* half-Heusler TiCoAs, +3% [001]/[110] shear strain: PET-OMAD-S (machine-learned potential) (remark: without LO-TO splitting) highest Γ-point phonon frequency 287 cm-1
* monoclinic HfTiSiGe (Pm), -3% isotropic strain within the (001) plane: PW91 density of electronic states g(E) within roughly 0.2 eV on either side of the Fermi level 0.363 states/eV per atom
* MgZnO2 (Cm), +4.5% uniaxial strain along [010]: rigid-ion Morse (force field) cell volume per atom 11.9 Å³ per atom
* Hg2STe (P3m1), on the lattice of Cd2STe: GGA-PBE nearest-neighbor distance averaged over all atoms 2.647 angstrom, Hg-site bond length averaged over the 4 nearest neighbours 2.729 angstrom
* tetragonal NaFeAs (P4/nmm), -2% uniaxial deformation along [001]: GGA-PBE (remark: doubtful) density of electronic states g(E) within roughly 0.2 eV on either side of the Fermi level 0.496 states/eV per atom, E_strain 1.138 meV per atom, σ_uniaxial (tensile > 0) -0.965 GPa
* monoclinic Hf2Si2SO7 (Cm), +1.8% [100]/[010] shear strain: MACE-MPA-0 (machine-learned potential) E_strain 0.552 meV per atom, shear component of the stress tensor 0.786 GPa
* calcite-type ZnCO3, +1.5% isotropic strain within the (0001) plane: LDA electron effective mass m* 0.66 m0
* orthorhombic GeHfO4 (Cmmm): mBJ calculated E_gap 3.29 eV
* cubic perovskite SrHfO3, -1.6% uniaxial deformation along [110]: GGA-PBE softest optical mode frequency at q = 0 (negative if unstable) -29.09 cm-1, average ε_∞ 4.362, long-wavelength index of refraction (isotropic average) 2.089
* tetragonal Ba2TiPbO6 (P4/mmm): PW91 (remark: doubtful) density of electronic states g(E) within roughly 0.2 eV on either side of the Fermi level 0.048 states/eV per atom
* orthorhombic TaSiCSn (Pmm2): r²SCAN density of electronic states g(E) within roughly 0.2 eV on either side of the Fermi level 0.572 states/eV per atom
* Sr2ZrTiO6 (P4/mmm): GGA-PBEsol cell volume per atom 13.0 Å³ per atom
* merenskyite (PdTe2), external pressure of 6 GPa: BLYP softest optical mode frequency at q = 0 (negative if unstable) 61.51 cm-1
* corundum-type Ti2O3 (R-3c): PBE+D2 (remark: doubtful: it includes the strain energy of another functional's geometry) E_form -2.96 eV per atom; vs observed: formation enthalpy = -1520.9 kJ/mol (β, 298 K)
* rhombohedral LuNbO2 (R-3m): revPBE density of electronic states g(E) within roughly 0.2 eV on either side of the Fermi level 0.409 states/eV per atom, ⟨v_F⟩ 5.964 10⁵ m/s
* tetragonal SrPbTi2O6 (P4/mmm): MACE-MPA-0 (machine-learned potential) cell volume per atom 12.4 Å³ per atom
* HgZnS2 (P63mc), +1.6% uniaxial strain along [11-20]: GGA-PBEsol cell volume per atom 22.2 Å³ per atom
* monoclinic RbCuH2O2 (C2), using the KCuH2O2 cell parameters: GGA-PBEsol calculated E_gap 2.36 eV
* monoclinic ZrO2 (P21/c), -1.5% biaxial strain in the (001) plane: MACE-MPA-0 (machine-learned potential) E_strain 5.874 meV per atom, average in-plane stress (σ_xx + σ_yy)/2 (tensile > 0) -5.157 GPa
* rock-salt ZrN (Fm-3m), +2% uniaxial strain along [001]: PET-MAD-S 1.6 (machine-learned potential) cell volume per atom 12.3 Å³ per atom; vs observed: unstrained ZrN (Fm-3m): volume = 11.99 Å³/atom (diffraction)
* tetragonal InBi (P4/nmm), under uniaxial strain of +2.4% in the [001] direction, other dimensions fixed: PET-OMat-S (machine-learned potential) softest optical mode frequency at q = 0 (negative if unstable) 29.33 cm-1
* trigonal W4Se5Te3 (P3m1): SevenNet-0+D3(BJ) (machine-learned potential) cell volume per atom 21.7 Å³ per atom
* MgB2H8 (P42nm), +1% biaxial strain in the (100) plane: LDA hole effective mass m_h* harmonically averaged over directions 1.792 m0
* trigonal Cd2Zn6S7Se (P3m1): PBEsol+D3 hole effective mass m_h* harmonically averaged over directions 0.544 m0
* trigonal SnMoS3Se (P3m1), external pressure of 1.5 GPa: rVV10 unit cell dimension a 3.558 angstrom, unit-cell edge length c 11.60 angstrom, density 5.088 g/cm³, nearest-neighbor distance averaged over all atoms 2.551 angstrom, shortest S nearest-neighbour distance 2.495 angstrom, maximum distance from S to its first-shell neighbors 2.571 angstrom
* CoNiSi4 (P4/mmm), -3.6% biaxial strain in the (001) plane: GGA-PBE cell volume per atom 12.6 Å³ per atom
* cubic Cu4Mg4AsP3 (P-43m): GGA-PBE cell volume per atom 17.0 Å³ per atom
* tetragonal ZrV3O8 (P-4m2): GGA-PBE E_form -2.58 eV per atom
* orthorhombic Gd4CoPb8 (Pmm2): PBE+U E_form -0.27 eV per atom
* WC-type NbN: r²SCAN softest optical mode frequency at q = 0 (negative if unstable) 520.9 cm-1
* tetragonal Al2PSb (P4/mmm): GGA-PBEsol density of electronic states g(E) within roughly 0.2 eV on either side of the Fermi level 0.476 states/eV per atom, ⟨v_F⟩ 6.151 10⁵ m/s
* tetragonal Si2CGe (I-42d), -0.75% isotropic strain within the (100) plane: PBE0@PBE calculated E_gap 1.60 eV